First-principles data

[DFT-PBE] Li4LaMg4Al4 (I4/mmm): heat of formation = -0.2 eV per atom
[DFT-r2SCAN] RbCuWS4 (I-4): heat of formation = -0.9 eV per atom
[DFT-r2SCAN] Zn3Se3·8H2O (P21): heat of formation = -1.0 eV per atom
[HSEsol] Ba2NCl (R-3m): heat of formation = -1.5 eV per atom
[DFT-PBE] Lu2RhAl2 (Immm): heat of formation = -0.6 eV per atom
[DFT-HSE06] CsLiCd3S4 (R3m): heat of formation = -1.0 eV per atom
[PBE+D3] CH4O2Se (P-1): heat of formation = -0.5 eV per atom
[HSEsol] Rb2CuAs (Cmcm): heat of formation = -0.4 eV per atom
[DFT-r2SCAN] ScRh3B (Pm-3m): heat of formation = -0.8 eV per atom
[DFT-r2SCAN] B2 LaMg (Pm-3m): heat of formation = -0.1 eV per atom; vs experiment: formation enthalpy = -17.991 kJ/mol (298 K)
[DFT-PBE] Cs2Tl(BF4)3 (P-4m2): heat of formation = -2.9 eV per atom
[DFT-PBE] norsethite barium magnesium carbonate (R-3c): heat of formation = -2.2 eV per atom; vs experiment: formation enthalpy = -2351 kJ/mol, or -2.437 eV/atom (298.15 K, temperature dependence of the solubility product)
[DFT-r2SCAN] Na2S (sodium sulfide) (P3m1): heat of formation = -1.2 eV per atom; vs experiment: Na2S (cubic, Fm-3m): formation enthalpy = -372 kJ/mol (298 K)
[r2SCAN+D4] As2Te2Se (Cm): heat of formation = 0.0 eV per atom
[DFT-r2SCAN] La2O3 (Pnma): heat of formation = -3.6 eV per atom; vs experiment: La2O3 (A-type hexagonal, P-3m1): formation enthalpy = -1793.7 kJ/mol
[DFT-PBEsol] fergusonite lutetium niobate (C2/c): heat of formation = -3.2 eV per atom
[DFT-r2SCAN] Cs3N2Br9 (Cm): heat of formation = -0.9 eV per atom
[DFT-r2SCAN] KNaS (Pnma): heat of formation = -1.3 eV per atom
[DFT-r2SCAN] MnNi6Ge (Fm-3m): heat of formation = -0.2 eV per atom
[rev-vdW-DF2] S5O4 (P1): heat of formation = -0.6 eV per atom
[DFT-PBE] SnO (tin monoxide) (R-3): heat of formation = -1.2 eV per atom; vs experiment: SnO (P4/nmm): formation enthalpy = -285.8 kJ/mol (298 K, Barin thermochemical tables)
[r2SCAN+rVV10] CsLi2Br3 (Immm): heat of formation = -1.8 eV per atom
[r2SCAN+U] FeTcF7 (Cm): heat of formation = -2.4 eV per atom
[DFT-PBE] LiBa2AlSn2 (P-4m2): heat of formation = -0.6 eV per atom
[r2SCAN+U] Cs2MgNiO4 (I-4): heat of formation = -1.5 eV per atom
[r2SCAN+U] KCuCoF7 (Imma): heat of formation = -2.2 eV per atom
[r2SCAN+rVV10] CsRb3AuCl3 (Pm-3m): heat of formation = -1.7 eV per atom
[DFT-r2SCAN] Li2B2Se5 (C2/c): heat of formation = -0.6 eV per atom
[DFT-r2SCAN] C2I (Pmma): heat of formation = 0.1 eV per atom
[DFT-PBE] EuAuIn (Pnma): heat of formation = -0.7 eV per atom
[HSEsol] Ba3GeCl2 (Pnma): heat of formation = -1.6 eV per atom
[DFT-r2SCAN] Co2PdPt2 (I4mm): heat of formation = -0.1 eV per atom